Calculated properties

compound	symmetry	case	theory	remark	result	measured
monoclinic Sn$_{6}$As$_{3}$I$_{2}$Cl	C2/m	under an applied pressure of 1.5 GPa	r2SCAN	-	density of states within about 0.4 eV of the Fermi energy 0.115 states/eV per atom	-
tetragonal MnS (manganous sulfide)	P4/nmm	under an applied pressure of 2 GPa	PBE	-	mean atomic volume 16.9 Å³/atom	MnS (F-43m) at ambient pressure: volume = 21.95 Å³/atom (diffraction)
cubic LaCeMg$_{2}$	Fm$\bar{3}$m	ε$_{biax}$ = +0.5% in the (001) plane	PBEsol	doubtful	density of states within about 0.2 eV of the Fermi energy 2.622 states/eV per atom; spin polarization near E$_{F}$ 58.58 %	-
PtCoB2	Pmn21	-	PBEsol	doubtful: it includes the strain energy of another functional's geometry	E$_{form}$ -0.24 eV/atom	-
monoclinic GeSi$_{3}$O$_{8}$	P2/m	-	HSE06@PBE	-	calculated energy band gap 5.90 eV	-
rock salt vanadium(IV) carbide	Fm$\bar{3}$m	under an applied pressure of 12 GPa	LDA	-	mean atomic volume 8.3 Å³/atom	VC (Fm-3m) at ambient pressure: volume = 9.14 Å³/atom (diffraction)
TaC	P63mc	-	PBEsol	-	mean atomic volume 13.8 Å³/atom	TaC (Fm-3m): volume = 11.04 Å³/atom (diffraction)
tetragonal Pb$_{4}$FeMn	I422	-	PBE	doubtful: it includes the strain energy of another functional's geometry	E$_{form}$ 0.28 eV/atom	-
hexagonal NbP (niobium monophosphide)	P$\bar{6}$m2	-	PBEsol	-	density of states within about 0.2 eV of the Fermi energy 0.253 states/eV per atom; mean magnitude of the group velocity on the Fermi surface 3.136 10⁵ m/s	-
tetragonal AlRuLa$_{2}$O$_{6}$	P4/mmm	-	MACE-MPA-0 (machine-learned potential)	-	Hill shear modulus 69.51 GPa; E$_{VRH}$ 186.6 GPa; elastic tensor component C$_{11}$ 284.0 GPa; elastic tensor component C$_{12}$ 168.0 GPa; elastic tensor component C$_{13}$ 138.1 GPa; elastic tensor component C$_{33}$ 314.9 GPa	-
rhombohedral Sn$_{2}$AlLiO$_{6}$	R3	ε$_{biax}$ = +1.2% in the (0001) plane	PBE	-	calculated energy band gap 2.44 eV	-
orthorhombic CrTaO$_{4}$ (chromium(III) tantalate)	Pmn2$_{1}$	-	r2SCAN	doubtful: it includes the strain energy of another functional's geometry	E$_{form}$ -2.65 eV/atom	-
ScSbSeTe$_{2}$	-	sheet, in-plane ε$_{xx}$ = ε$_{yy}$ = -2.4%	HSE06	doubtful	EA 4.48 eV	-
Zr2WTiSe8	-	sheet	PBEsol	-	E$_{vac}$ − E$_{F}$ 5.05 eV	-
trigonal LuScO$_{3}$	P3m1	-	revPBE	-	m$_{e}$* 1.06 m0	-
tetragonal AsF$_{5}$ (arsenic(V) fluoride)	I4/m	ε$_{biax}$ = +0.8% in the (001) plane	PBE+D3(BJ)	-	c-axis length 3.854 angstrom; density 3.375 g/cc; mean distance to the closest neighbouring atom 1.762 angstrom; shortest As–neighbor distance in the first coordination shell 1.729 angstrom; first-shell As bond distance (max.) 1.927 angstrom; ε$_{⊥}$ (normal to the (001) plane) -0.049 %	-
ZrMoN2	P-3m1	-	PET-OMAD-S (machine-learned potential)	-	E$_{form}$ -1.02 eV/atom	-
tetragonal GeSiO$_{4}$	I4$_{1}$md	fixed SnSiO$_{4}$ cell	SCAN	-	calculated E$_{g}$^dir 1.335 eV	-
hexagonal Al$_{2}$CuRbO$_{4}$	P$\bar{6}$m2	under an applied pressure of 9 GPa	PET-MAD-S 1.6 (machine-learned potential)	-	mean atomic volume 11.0 Å³/atom	-
tetragonal AlY$_{2}$InN$_{4}$	P$\bar{4}$m2	under uniaxial strain of -1% in the [100] direction	SevenNet-l3i5+D3(BJ) (machine-learned potential)	-	strain energy E$_{s}$ 0.338 meV/atom; applied uniaxial stress (σ > 0 for tension) -0.724 GPa	-
TaSbO5	P2/m	-	SevenNet-l3i5+D3(BJ) (machine-learned potential)	-	mean atomic volume 13.9 Å³/atom	-
rhombohedral SnSi$_{3}$	R3m	under uniaxial strain of -3% in the [0001] direction	RPBE	-	frequency of the lowest Γ-point optical mode (negative values denote imaginary frequencies) 75.79 cm-1	-
monoclinic HfZrSiO$_{6}$	P2	under uniaxial strain of +4.5% in the [010] direction	r2SCAN	-	calculated E$_{g}$^dir 5.168 eV	-
tetragonal ZrTiO$_{4}$ (zirconium titanate)	P$\bar{4}$m2	under an applied pressure of 4 GPa	PBE0	-	calculated energy band gap 4.60 eV	ZrTiO4 (alloy, Pbcn) at ambient pressure: band gap = 3.65 eV (diffuse reflectance at room temperature)